We ran PET-MAD-S 1.6 (machine-learned potential) on Zr6NiZn (Pm-3) (-0.8% uniaxial strain along [111]) and found that its volume is 20 Å³ per atom.

We ran SevenNet-l3i5 (machine-learned potential) on CsBiF$_4$ (R$\bar{3}$m) and found that its volume is 20 Å³ per atom.

When Ta$_2$NbWAl$_{12}$ (Pmmm) (at 5 GPa) is calculated with PET-MAD-S 1.6 (machine-learned potential), the volume is 15 Å³ per atom.

We ran PBE on SnH (P4$_2$/mmc) and found that its volume is 17 Å³ per atom.

When LuScTa$_2$O$_8$ (Cm) (uniaxial strain ∥ [100]: -3%) is calculated with PBE, the volume is 14 Å³ per atom.

When unstrained PtSn4 (Ccce) is measured, the volume is 23.39 Å³/atom (diffraction). We ran r2SCAN on PtSn4 (Ccce) (+1.5% uniaxial strain along [001]) and found that its volume is 24 Å³ per atom.

When ordered Hf$_{0.5}$Zr$_{0.5}$NbSi$_2$ (Pmm2) is calculated with PBEsol, the volume is 17 Å³ per atom.

When ordered NbS$_{1.5}$Se$_{0.5}$ (Pm) is calculated with PBE+D3(BJ), the volume is 19 Å³ per atom.